crystal	symmetry	system	theory	remark	volume [Å³ per atom]	experimental value
Cd₂Zn₃Te₅	No. 160	-	Stillinger-Weber (force field)	-	30.5	-
Ge₃As₄	No. 159	-	MACE-MPA-0 (machine-learned potential)	-	25.3	-
MoSTe	No. 160	-	LDA	-	20.3	-
thortveitite-type cadmium pyroarsenate	-	-1.2% uniaxial strain parallel to [001]	PBEsol	-	13.8	unstrained Cd2As2O7 (C2/m): volume = 13.55 Å³/atom (293 K, diffraction)
Ti₂NbCo₂Al₃	No. 25	-1.2% uniaxial strain parallel to [100]	PET-OMat-S (machine-learned potential)	-	14.6	-
La5YO9	P3m1	+1.5% biaxial strain in the (11-20) plane	PBE	-	16.4	-
ZrPtSe₄	No. 10	at p = 1.5 GPa	optB88-vdW	-	23.1	-
Pb2TiZrO6	P4/mmm	-	r2SCAN	-	13.3	-
Ga₅As₃Sb₂	No. 8	-	PBE	-	26.3	-
NbW₂O₈	No. 65	-	CHGNet 0.3.0 (machine-learned potential)	-	12.2	-
ZrTi₃O₈	No. 10	under biaxial strain of -1.5% in the (100) plane	PET-OMAD-S (machine-learned potential)	-	10.8	-
SbNiS₃	No. 12	at p = 1.5 GPa	LDA	-	18.0	-
WMoO₆	No. 123	at p = 7.5 GPa	r2SCAN	-	13.3	-
MgAg₂In	No. 225	-	PBE	-	19.4	-
MgHgS₂	No. 160	-1.6% uniaxial strain parallel to [11-20]	PBE+D3	-	24.3	-
L12 ScIr₃	No. 221	-	PBEsol	-	14.8	-
CoZrN₂Cl	No. 22	-	PBEsol	-	14.6	-
ScMn₆Ge₆	No. 191	-	PBE	-	14.2	volume = 14.33 Å³/atom (diffraction)
CoTiNi₂Ge₄	No. 6	-	PET-OMat-S (machine-learned potential)	-	14.6	-
AlYO3	P3m1	-	LDA	-	11.4	AlYO3 (P63/mmc): volume = 12.34 Å³/atom (diffraction)
K₂MoCl₃Br₃	No. 160	-	PET-OMat-S (machine-learned potential)	-	31.0	-
CdS	P63mc	+1% biaxial strain in the (10-10) plane	Stillinger-Weber (force field)	-	25.2	unstrained CdS (F-43m): volume = 24.81 Å³/atom (diffraction)
HfTiCu₂Ge₂	No. 107	under biaxial strain of +2.4% in the (110) plane	PBEsol	-	15.5	-
Ba₂LaNbO₆	No. 12	under biaxial strain of -3.6% in the (001) plane	PBEsol	-	15.3	unstrained Ba2LaNbO6 (C2/m): volume = 15.61 Å³/atom (300 K, diffraction)
GaAl₃P₂N₆	No. 156	-	PBE	-	11.3	-
MnSe2	Pa-3	-	MACE-MPA-0 (machine-learned potential)	-	18.9	-
Sr2ZrHfO6	Amm2	started as Cm	MACE-MPA-0 (machine-learned potential)	-	14.6	-
VWO₅	No. 62	-	PBE+U	-	16.8	-
MnFeCo₃Ni₃	No. 115	under biaxial strain of -1% in the (001) plane	r2SCAN	-	11.1	-
SrMn₂As₂	No. 164	-	LDA	not the ground state	18.7	-
NaAsSe₂	No. 166	-	PET-OMat-S (machine-learned potential)	-	23.7	NaAsSe2 (Pc): volume = 25.47 Å³/atom (100 K, diffraction)
YScGaN₃	No. 44	-	r2SCAN	-	12.0	-